DFT results

DFT (r2SCAN) run on ZnSn in P-6m2, No. 187 finished: average volume per atom = 22 A^3/atom
DD-PBE0 run on hexagonal LiO in P63/mmc, No. 194, +0.8% biaxial strain in the (10-10) plane finished: calculated band gap Eg = 5.8 eV; vs expt.: unstrained LiO (P63/mmc): optical gap 3.0 eV (powder, 295 K, UV/Vis diffuse reflectance)
MACE-MPA-0 (machine-learned potential) run on Sc4PdAg in Cmmm, No. 65 finished: Hill shear modulus = 23.13 GPa, Young's modulus (Voigt–Reuss–Hill average) = 60.45 GPa, Voigt-Reuss-Hill Poisson ratio ν_VRH = 0.307, polycrystalline longitudinal elastic wave velocity vl = 4.033 km s⁻¹, polycrystalline shear wave velocity = 2.129 km s⁻¹, elastic-constant Debye temperature TD = 255.3 K
BEEF-vdW run on Hf2Pd3Ag in P4mm, No. 99, +0.5% uniaxial strain along [001] finished: density of states within about 0.2 eV of the Fermi energy = 0.392 states/eV per atom, E(ε) − E(0) = 0.237 meV atom⁻¹, tension-positive uniaxial stress = 0.781 GPa
rSCAN run on Ca2MgTeO6 in C2/m, No. 12 (remark: doubtful: it includes the strain energy of another functional's geometry) finished: formation energy = -2.6 eV per atom
DFT (r2SCAN) run on Hf2PdNi3Al2 in P-4m2, No. 115 finished: average volume per atom = 14 A^3/atom
hybrid DFT (HSE06) run on CaCdF4 in Pmmn, No. 59, 2 + 2 superlattice finished: calculated band gap Eg = 6.5 eV
GW (G0W0 from r2SCAN) run on tetragonal PtS, -1% uniaxial strain along [100] finished: calculated band gap Eg = 1.3 eV; vs expt.: PtS (tetragonal, B17, P42/mmc): band gap 0.64 eV (polycrystal, thermal gap, p-type)
HISS run on TaNbN2 in P31m, No. 157 finished: calculated band gap Eg = 0.0 eV
DFT (r2SCAN) run on wurtzite MgTe in P63mc, +0.75% biaxial strain in the (0001) plane finished: lattice parameter a = 4.607 angstrom, c lattice constant = 7.406 angstrom, ρ_calc = 3.706 g cm⁻³, average nearest-neighbour interatomic distance = 2.805 angstrom, shortest Te nearest-neighbour distance = 2.805 angstrom, distance from Te to its farthest first-shell neighbor = 2.807 angstrom; vs expt.: unstrained MgTe (wurtzite, P63mc): a = 4.54, c = 7.39 Å (298 K), density 3.86 g/cm³ (calculated density)
r2SCAN+D3(BJ) run on Mg2V2O7 in C2/m finished: harmonic mean of the directional hole effective masses = 2.210 m0
PET-OMat-S (machine-learned potential) run on Pd4InGaAl4 in C2/m, No. 12 finished: formation energy = -0.6 eV per atom
r2SCAN+SOC run on YCu4Ga in Cmmm, No. 65 finished: average volume per atom = 15 A^3/atom
DFT (PBEsol) run on LaNiGa in C2/m, No. 12 finished: density of states within about 0.2 eV of the Fermi energy = 0.641 states/eV per atom, Hill shear modulus = 19.03 GPa, Young's modulus (Voigt–Reuss–Hill average) = 52.73 GPa, orientationally averaged unscreened plasma frequency = 4.014 eV, directionally averaged resistivity–mean free path product = 14.98 10⁻¹⁶ Ω m², Voigt-Reuss-Hill Poisson ratio ν_VRH = 0.385
hybrid DFT (HSE06) run on V5Pt in C2/m, No. 12 finished: average volume per atom = 13 A^3/atom
r2SCAN+rVV10+SOC run on InGaPSb in Pmn21 finished: calculated band gap Eg = 0.0 eV